ordered Cd$_{0.5}$Mg$_{0.5}$S$_{0.5}$Se$_{0.5}$ (No. 25) | DFT (PBEsol) | calculated smallest direct gap 1.582 eV
2H delafossite silver aluminate | DFT (PBEsol) (remark: without LO-TO splitting) | top optical phonon 782 cm⁻¹ [observed: AgAlO2 (3-layer polytype, R-3m): highest zone-centre phonon 711 cm⁻¹ (powder, Raman)]
MgTi4AlC2 (P-6m2), on the lattice of MgV4AlC2 | r2SCAN+SOC | density of states within about 0.2 eV of the Fermi level 0.545 states/eV per atom
TaTlK$_2$Se$_4$ (No. 121), -1.2% biaxial strain in the (001) plane | r2SCAN+D3(BJ)+SOC | volume 30.3 Å³ per atom